Pb2SeO4F2 (C2/c), P substituting for O (site 1 of 2), 1 in 16
functional: HISS
calculated largest gap near E_F: 2.434 eV
calculated gap between the highest occupied and lowest unoccupied levels: 2.434 eV
total spin magnetic moment of the cell: 1 Bohr magnetons
largest local magnetic moment (spin contribution): 0.466 Bohr magnetons

Ti3MoRuCo (P4mm, #99)
functional: MS1
density of states within about 0.4 eV of the Fermi energy: 0.733 states/eV per atom

Nb3MoRu2, (010) slab, about 13 Å thick ({110} on the underlying cubic axes), with Ni for the outermost Ru
functional: DFT-r2SCAN
density of states within about 0.2 eV of the Fermi energy: 0.832 states/eV per atom

Ba6MgPbO2 (Fm-3m)
functional: DFT-r2SCAN
theoretical density: 5.323 g/cm^3
average nearest-neighbor distance: 2.997 Å
unit-cell parameter a: 11.07 Å
mean interatomic distance between magnesium and its 12 nearest neighbouring atoms: 3.914 Å
mean interatomic distance between lead and its 12 nearest neighbouring atoms: 3.914 Å

In2Au2Sn(010) surface (P21/m, #11), 4.7 Å film
functional: DFT (LDA)
work function Φ: 4.4 eV

Ca8Sb5Te (I-4), neutral Sb vacancy (site 1 of 2), 28-atom cell, from the pure elements
functional: DFT-r2SCAN
formation energy: 1.6 eV

Zr3Ga3Al (C2/m, #12)
functional: DFT-HSE06
remark: doubtful: it includes the strain energy of another functional's geometry
formation energy: -0.7 eV atom⁻¹

ZrNbW4 (F-43m)
functional: MS-PBEl
density of states within about 0.4 eV of the Fermi energy: 0.587 states/eV per atom

RhPt2Al3(110) surface (P4/mmm, #123), 8.2 Å film
functional: DFT-r2SCAN
density of states within about 0.2 eV of the Fermi energy: 0.339 states/eV per atom

NiAuSn3(100) surface (P21/c, #14), 13.1 Å film
functional: N12
remark: doubtful
density of states within about 0.2 eV of the Fermi energy: 0.453 states/eV per atom

V5W4 (P-3m1), Mo substituting for W (next to 8 V), 1 in 16
functional: HSE12
density of states within about 0.4 eV of the Fermi energy: 0.701 states/eV per atom

CdHg2SeTe2(100) surface (Imm2, #44), 6.8 Å film
functional: HISS+SOC
calculated lowest direct bandgap: 1.536 eV

Sr2ScSbO6 (C2/m, #12), neutral V_O defect (4-fold site), 30-atom cell, from the pure elements
functional: DFT-HSE06
remark: doubtful: it includes the strain energy of another functional's geometry
formation energy: 4.3 eV

Ba3Ge4(010) surface (Immm, #71), 5.0 Å film
functional: optB88-vdW
work function Φ: 2.4 eV

CaHfO3(11-20) surface (R-3, #148), 11.0 Å film
functional: r2SCAN+D3(BJ)-ATM
electron affinity: 1.9 eV

Ba2NbIrO6 (Fm-3m, #225), Bi_Ba defect, 1 in 8
functional: DFT-PBEsol
remark: doubtful
total spin magnetic moment of the cell: 0.116 Bohr magnetons
largest local magnetic moment (spin contribution): 0.033 Bohr magnetons

ordered In0.25Al0.625Ga0.125Te0.5S0.5 (Cm, #8)
functional: TM
remark: doubtful: it includes the strain energy of another functional's geometry
formation energy: -0.4 eV atom⁻¹

MgY3Ni8 (Cm, #8), neutral V_Ni defect (site 2 of 4), 36-atom cell, from the pure elements
functional: DFT-PBEsol
remark: doubtful: it relaxed to a cell whose proportions differ from the given one's by over 8%
formation energy: 2.1 eV

Ni3Pd2Ag3 (C2)
functional: DFT-r2SCAN
magnetization M: 0.3 μB/atom

omega-phase Ti, Bi_Ti defect (11-fold site), 1 in 36
functional: SevenNet-l3i5 (machine-learned potential)
ΔE_sub: -0.7 eV

Y2FeZnC (P4/mmm)
functional: DFT-r2SCAN
density of states within about 0.4 eV of the Fermi energy: 0.442 states/eV per atom

Hf4ZrS2Se8 (P3m1), neutral Zr interstitial, 45-atom cell
functional: r2SCAN+D3(BJ)-ATM
remark: doubtful
total spin magnetic moment of the cell: 0.322 Bohr magnetons
largest local magnetic moment (spin contribution): 0.052 Bohr magnetons

In2Al4P3Sb3 (P3m1), Zn substituting for In (next to 3 P and 1 Sb), 1 in 8
functional: DFT-HSE06
calculated largest gap near E_F: 0.430 eV
calculated gap between the highest occupied and lowest unoccupied levels: 0.000 eV

MnPt3O8 (R-3m, #166), 2D sheet, 1 layer
functional: PBEsol+SOC
remark: not the ground state
largest local magnetic moment (spin contribution): 2.799 Bohr magnetons
maximum absolute local orbital moment: 0.025 Bohr magnetons

CaBiO3(010) surface (P21/c, #14), 6.0 Å film
functional: DFT-HSE06
IP: 6.2 eV

Pt7Ag (Fm-3m, #225), neutral V_Pt defect (next to 12 Pt), 32-atom cell, Ag-rich
functional: rev-vdW-DF2
remark: doubtful: it includes the strain energy of another functional's geometry
formation energy: 1.7 eV

Pd4Au3Al(100) surface (I4/mmm, #139), 10.2 Å film
functional: DFT-HSE06
density of states within about 0.2 eV of the Fermi energy: 0.202 states/eV per atom

La4Al2O (I4/mmm, #139)
functional: DFT-r2SCAN
volume per atom: 29 Å3/atom

AgCd2GaSe4 (I-42m, #121)
functional: DFT-HSE06
calculated largest gap near E_F: 1.503 eV
calculated gap between the highest occupied and lowest unoccupied levels: 1.503 eV
experiment: AgCd2GaSe4 (Pmn21): band gap = 1.7 eV (293 K, optical absorption edge)

WRh2Cu, (100) film, about 8 Å thick ({110} on the underlying tetragonal axes), with Ag for the outermost Cu
functional: DFT-HSE06
work function Φ: 4.8 eV

Co7CuAg2 (Amm2, #38)
functional: DFT-r2SCAN
calculated bandgap: 0.0 eV

LiCl, (110) film, about 12 Å thick, with Cu for the outermost Li
functional: N12-SX
electron affinity: 3.0 eV